At the SevenNet-0 (machine-learned potential) level, CsCl-type ZrCu (+1.5% biaxial strain in the (111) plane) shows an average volume per atom of 17.8 Å3/atom.
At the PBE level, VTaSe₅ (space group I4mm, No. 107) shows an average volume per atom of 37.8 Å3/atom.
At the PBEsol level, GaSc₅N₆ (space group P2/m, No. 10) shows an average volume per atom of 10.9 Å3/atom.
Experiment gives MoN (P63mc) a volume of 10.01 Å³/atom (diffraction). At the PBE level, NiAs-type molybdenum mononitride shows an average volume per atom of 10.3 Å3/atom.
As measured, unstrained FeCO3 (R-3c) has a volume of 9.75 Å³/atom (diffraction). According to PBEsol, siderite (iron carbonate) (+3% uniaxial strain along [1-100]) has an average volume per atom of 9.5 Å3/atom.
At the rev-vdW-DF2 level, silicon sesquioxide (space group Cmcm, No. 63) shows an average volume per atom of 10.8 Å3/atom.
At the PBE+D3(BJ) level, Mo₃HfS₈ (space group P6̄m2, No. 187) shows an average volume per atom of 18.2 Å3/atom.
According to GFN1-xTB (tight binding), ordered Al₀.₅Ga₀.₅P (space group P4̄m2, No. 115) (-2% biaxial strain in the (001) plane) has an average volume per atom of 21.5 Å3/atom.
At the PET-OMat-S (machine-learned potential) level, NiAsTe (space group Immm, No. 71) (remark: doubtful: it relaxed to a cell whose proportions differ from the given one's by over 8%) shows an average volume per atom of 19.3 Å3/atom.
Experimentally, unstrained MgFe2O4 (P4122) has a volume of 9.98 Å³/atom (diffraction). At the PBEsol level, MgFe2O4 (space group I41/amd) (+0.8% biaxial strain in the (100) plane) shows an average volume per atom of 10.7 Å3/atom.
Experimentally, unstrained IrLaSi3 (I4mm) has a volume of 17.99 Å³/atom (diffraction). According to r2SCAN, IrLaSi₃ (space group I4mm, No. 107) (-1.5% biaxial strain in the (110) plane) has an average volume per atom of 17.8 Å3/atom.
At the PET-MAD-S 1.6 (machine-learned potential) level, NbBiLi₂O₆ (space group R3, No. 146) shows an average volume per atom of 11.0 Å3/atom.